When KMgBO3 [P63/mmc] is calculated with DFT-LDA, the volume is 10.6 Å³/atom. Measurements on KMgBO3 (P213) find a volume of 13.30 Å³/atom (295 K, diffraction). When Ga5AlAs5Sb [P3m1] is calculated with DFT (PBEsol), the volume is 23.7 Å³/atom. We ran r2SCAN meta-GGA on rhombohedral lithium hexafluorophosphate [R-3] and found that its volume is 10.5 Å³/atom. When cubic magnesium telluride [F-43m] is calculated with PBE+SOC, the volume is 35.0 Å³/atom. As measured, MgTe (P63mc) has a volume of 33.00 Å³/atom (diffraction). We ran GFN1-xTB (tight binding) on orthorhombic HfTiZr$_{2}$S$_{8}$ [C222] and found that its volume is 23.2 Å³/atom. We ran PET-MAD-S 1.6 (machine-learned potential) on AuIn3 [C2/m] (-1.5% biaxial strain in the (001) plane) (remark: doubtful: it relaxed to a cell whose proportions differ from the given one's by over 8%) and found that its volume is 24.4 Å³/atom. We ran DFT (PBEsol) on Ca4CI4 [I4/mmm] and found that its volume is 28.4 Å³/atom. We ran r2SCAN meta-GGA on orthorhombic Ga$_{5}$N$_{2}$As$_{3}$ [Imm2] (at 12 GPa) and found that its volume is 15.8 Å³/atom.